First-principles data

Formula & Space group & System & Theory & Remark & Result & measured \\
\hline
InCu4Mg & F-43m, cubic & - & DFT-r2SCAN & - & crystal density 7.66 g/cm3; atomisation energy per atom 3.40 eV atom⁻¹; density of states at the Fermi level 0.427 per eV per atom & - \\
V3Be2F13 & R-3m, rhombohedral & - & r²SCAN+U & - & cell volume per atom 20.0 A^3/atom & - \\
EuSiB2O6 & P1, triclinic & - & DFT-r2SCAN & - & crystal density 4.82 g/cm3; decomposition energy ΔEd (compound minus competing phases) 65 meV per atom; atomisation energy per atom 6.51 eV atom⁻¹ & - \\
Mo2AlLaO6 & C2/m, monoclinic & - & DFT-r2SCAN & - & net magnetization 0.00 μ_B/atom & - \\
Co2KSe2 & I4/mmm, tetragonal & - & DFT-PBE & - & net magnetization 0.42 μ_B/atom & - \\
Rb2KFeF6 & Fm-3m & element: K & harmonic phonons (r²SCAN+U, with PBE+U's Born charges) & - & r2SCAN+U frequency of the lowest zone-center optical mode (imaginary reported as negative) -56 cm^-1; max. phonon frequency at q = 0 (r2SCAN+U, without NAC) 539 cm^-1; wavenumber of the softest cell-doubling mode from r²SCAN+U (negative when imaginary) -53 cm^-1; largest imaginary phonon frequency (r2SCAN+U, reported as negative, 0 if none) -56 cm^-1; maximum phonon frequency ω_max calculated with r²SCAN+U 543 cm^-1 & - \\
NbKO2 & R-3m, rhombohedral & - & r²SCAN with spin-orbit coupling & - & valence-band-edge spin splitting calculated with r²SCAN 0.000 meV; αR (VBM, r2SCAN) 0.00 eV Å; r²SCAN spin-splitting energy ΔE at the CBM 0.000 meV; r²SCAN conduction-band-edge Rashba constant 0.00 eV Å; valley splitting at the valence band maximum (r2SCAN) 0.000 meV & - \\
In2CaTe2I2 & P3m1, trigonal & - & r²SCAN+rVV10 & - & cell volume per atom 37.7 A^3/atom & - \\
SnY2Se5 & C2/m, monoclinic & - & r²SCAN+rVV10 & - & crystal density 4.94 g/cm3; decomposition energy ΔEd (compound minus competing phases) 79 meV per atom; atomisation energy per atom 4.66 eV atom⁻¹ & - \\
Zn5NiLa2 & P2_1/m, monoclinic & - & DFT-PBE & - & crystal density 7.03 g/cm3; decomposition energy ΔEd (compound minus competing phases) 24 meV per atom; atomisation energy per atom 2.70 eV atom⁻¹; density of states at the Fermi level 0.46 per eV per atom & - \\
L12 Pt3Lu & - & - & DFT-PBE & - & cell volume per atom 17.0 A^3/atom & volume = 16.33 Å³/atom (diffraction) \\
LuRhIn5 & P4/mmm & - & DFT-r2SCAN & - & cell volume per atom 22.3 A^3/atom & - \\
SnGaLiSe4 & I-4, tetragonal & - & DD-RSH-CAM with spin-orbit coupling & - & calculated band gap Eg 2.99 eV & - \\
CeSi2 & I4_1/amd, tetragonal & - & r²SCAN, from the Fermi surface & - & average Drude plasma frequency 4.40 eV & - \\
Sr3AsCl3 & Pm-3m & - & DFT-PBE & - & cell volume per atom 32.7 A^3/atom & - \\
V3MnO6 & P1, triclinic & transition: Curie & PBE+U linear response & - & paramagnetic Curie temperature θp from linear-response theory -110 K; magnon bandwidth from linear-response theory 136 meV & - \\
ThOF2 & P6_3/mmc, hexagonal & - & DFT-PBE & - & net magnetization 0.00 μ_B/atom & - \\
Bi2SrTe4 & R-3m, rhombohedral & - & DFT-PBE & - & E_f -0.64 eV atom⁻¹ & - \\
SrGd2Fe2O7 & Cmc21 & - & r²SCAN+U & - & E_f -2.88 eV atom⁻¹ & - \\
CdI2-type CoO2 & - & - & r²SCANh & - & energy gap at the r²SCANh level 1.71 eV; minimum direct gap minus fundamental gap from r2SCANh 0.29 eV & - \\
SnCoLi2 & F-43m, cubic & - & DFT-PBE & - & largest atomic magnetic moment 0.76 μ_B; spontaneous magnetization 0.00 T; modulus of the electron spin polarization P(EF) 0.0 %; energy by which FM order is favored over the best competing order -5 meV per magnetic atom & - \\
CoCu2 & P-3m1 & - & DFT-r2SCAN & the magnetic order is undecided & net magnetization 0.60 μ_B/atom & - \\
quartz-type BPO4 & P3_121, trigonal & - & DD-r²SCANH & - & DD-r2SCANH minimum direct gap minus fundamental gap 0.17 eV & - \\
LiMgPdSn-type AlCoFeV & - & - & DFT-r2SCAN & - & crystal density 6.80 g/cm3; decomposition energy ΔEd (compound minus competing phases) 11 meV per atom; atomisation energy per atom 4.75 eV atom⁻¹; density of states at the Fermi level 0.35 per eV per atom & - \\